At the HSE06 level, Pd<sub>2</sub>Se (space group P6<sub>3</sub>/mmc, #194) (lattice parameters set to Pd<sub>2</sub>Te values) shows a density of states within about 0.2 eV of the Fermi level of 0.569 states/eV per atom.
At the PET-MAD-S 1.6 (machine-learned potential) level, CsY2TlS4 (space group P-6m2) shows a lowest optical phonon at the zone centre (negative if imaginary) of 36.02 cm⁻¹.
At the GLLB-SC level, Ba2AlGaSn2H2 (space group P3m1) shows a hole mass (harmonic mean over directions) of 0.111 m_e.
At the PBEsol level, MoCrSi<sub>3</sub>C<sub>5</sub> (space group R3m, #160) shows a density of states within about 0.2 eV of the Fermi level of 0.176 states/eV per atom, a spin polarisation near the Fermi level of 18.42 % and a largest spin moment on one atom of 1.936 μB.
According to r2SCAN+rVV10, C<sub>2</sub>H<sub>9</sub>N<sub>11</sub>O<sub>8</sub> (space group C2/c, #15) (P = 2 GPa) (remark: doubtful) has a mean electron mass of 5.20 m_e.
According to HSE06, InBSb<sub>2</sub> (space group P3m1, #156) has a calculated band gap of 0.00 eV.
According to PBEsol, NbVPt2 (space group P4/mmm) has an energy of formation of -0.61 eV/atom.
At the SevenNet-l3i5 (machine-learned potential) level, PtCo<sub>3</sub>Ir (space group R3m, #160) shows a lowest optical phonon at the zone centre (negative if imaginary) of 47.47 cm⁻¹.
At the HSE06 level, GaCo<sub>3</sub>C (space group Pm-3m, #221) shows a shear modulus (Hill average) of 111.2 GPa, a Young's modulus (Hill average) of 292.7 GPa, an elastic constant C11 of 452.6 GPa, an elastic constant C12 of 172.9 GPa, an elastic constant C44 of 95.26 GPa and a Poisson's ratio (Hill average) of 0.317.
According to PBEsol, Ba<sub>3</sub>C (space group Cmme, #67) has a density of states within about 0.2 eV of the Fermi level of 1.302 states/eV per atom.
According to r2SCAN, Cd<sub>3</sub>S<sub>2</sub>Te (space group P6<sub>3</sub>mc, #186) has a bulk modulus of 52 GPa.
According to PET-OMat-S (machine-learned potential), copper aluminate spinel (P = 9 GPa) has a volume of 9.3 Å³/atom. When CuAl2O4 (Fd-3m) at ambient pressure is measured, the volume is 9.40 Å³/atom (diffraction).
According to rev-vdW-DF2, ordered Ga<sub>0.5</sub>Al<sub>0.5</sub>Se (space group P-6m2, #187) has a hole mass (harmonic mean over directions) of 0.298 m_e and a median energy of the optical transitions of 4.652 eV.
At the HSE06+D3 level, Al<sub>4</sub>Ga<sub>4</sub>Se<sub>7</sub>S (space group P3m1, #156) (+4.5% (0001) biaxial strain, out-of-plane dimension fixed) shows a calculated smallest direct gap of 1.096 eV, an energy relative to the unstrained cell of 34.97 meV/atom and a mean in-plane stress, positive in tension of 4.635 GPa.
At the HSE06 level, MgCd<sub>3</sub>S<sub>2</sub>Te<sub>2</sub> (space group Pm, #6) shows a calculated band gap of 1.19 eV.
At the r2SCAN level, W<sub>6</sub>TaNb<sub>2</sub> (space group C2/m, #12) shows a volume of 16.5 Å³/atom.
At the HSE06 level, Mg2Zn3Te2O3 (space group P1) shows a calculated smallest direct gap of 1.709 eV and a hole mass (harmonic mean over directions) of 1.137 m_e.
At the PBEsol level, Fe2Ni (space group Immm) shows an energy of formation of 0.05 eV/atom.
According to HSE06, ordered AlP<sub>0.2</sub>Sb<sub>0.8</sub> (space group I-4, #82) has a calculated smallest direct gap of 2.152 eV and a hole mass (harmonic mean over directions) of 0.253 m_e.
According to r2SCAN, Mg<sub>5</sub>Cu (space group P4/mmm, #123) has a volume of 20.1 Å³/atom.
At the r2SCAN level, Cd<sub>2</sub>Mg<sub>4</sub>STe<sub>5</sub> (space group P3m1, #156) shows a volume of 25.5 Å³/atom.
According to GAM, Cu<sub>2</sub>BiLaO<sub>4</sub> (space group P-3m1, #164) has an elastic Debye temperature of 259.7 K.
At the r2SCAN level, C<sub>7</sub>H<sub>6</sub>N<sub>2</sub> (space group P2<sub>1</sub>, #4) (P = 1.5 GPa) (remark: doubtful) shows a hole mass (harmonic mean over directions) of 5.013 m_e.
According to PET-OMAD-S (machine-learned potential), Al<sub>2</sub>Ga<sub>4</sub>InN<sub>7</sub> (space group R3m, #160) has an energy of formation of -0.73 eV/atom.
At the PET-MAD-S 1.6 (machine-learned potential) level, ordered Ge<sub>0.2</sub>Si<sub>0.8</sub> (space group I-4m2, #119) shows a volume of 20.6 Å³/atom.
At the PBEsol level, Sb<sub>2</sub>RuTiO<sub>6</sub> (space group C2/m, #12) (remark: without LO-TO splitting) shows a top optical phonon of 741 cm-1.
According to HSE06, W2Mo4AlGa (space group P-1) (P-1 order) (remark: doubtful: it includes the strain energy of another functional's geometry) has an energy of formation of -0.14 eV/atom.
According to optB88-vdW, Zr<sub>2</sub>HfO (space group C2, #5) (P = 12 GPa) has a density of states within about 0.2 eV of the Fermi level of 0.609 states/eV per atom.
According to WC, ScPt2Hg (space group P4/mmm) has a density of states within about 0.2 eV of the Fermi level of 0.497 states/eV per atom and a mean Fermi velocity of 4.944 10⁵ m/s.
According to r2SCAN, MnCrVGe (space group F-43m, #216) (-1.2% [110] uniaxial strain) (remark: doubtful) has a density of states within about 0.2 eV of the Fermi level of 0.524 states/eV per atom, a mean Fermi velocity of 2.520 10⁵ m/s, a spin polarisation near the Fermi level of -99.67 %, a largest spin moment on one atom of 1.841 μB, an energy relative to the unstrained cell of 1.343 meV/atom and a uniaxial stress, positive in tension of -2.929 GPa.
According to r2SCAN, MoY<sub>3</sub>S<sub>6</sub> (space group R-3, #148) (remark: not the ground state; doubtful: it includes the strain energy of another functional's geometry) has an energy of formation of -1.81 eV/atom.
According to HSE06, GaZn<sub>2</sub>AuSr (space group I4mm, #107) has a bulk modulus of 61 GPa.